DFT results

DFT-r2SCAN gives Cs₂LuRe(CN)₆ in Fm-3m, No. 225 (no spin) a heat of formation of -0.54 eV atom⁻¹.

DD-r²SCANH with spin-orbit coupling predicts that RbNi(SeH)Se in Cmce has an E_g^dir − E_g (DD-r2SCANH) of 0.16 eV.

r²SCANh predicts that Zn₃GaAlSe₆ in R3, No. 146 has a heat of formation of -0.89 eV atom⁻¹.

DFT-PBE gives TiRh₂ in P6₄22, No. 181 a V/N of 14.8 Å^3/atom.

G0W0 from r²SCAN, before the exciton gives rutile tin dioxide a theoretical G0W0 band gap without excitonic effects of 3.41 eV.

DFT-r2SCAN gives W₂FeB₂ in P4/mbm, No. 127 a heat of formation of -0.38 eV atom⁻¹.

r²SCAN+rVV10 gives Pb3Zn3(TeO6)(PO4)2 in P321 a V/N of 13.6 Å^3/atom. Experimentally, it has a volume of 13.74 Å³/atom (293 K, diffraction).

DFT-r2SCAN predicts that Pt₃B₂ in R-3c, No. 167 has a theoretical energy band gap of 0.00 eV.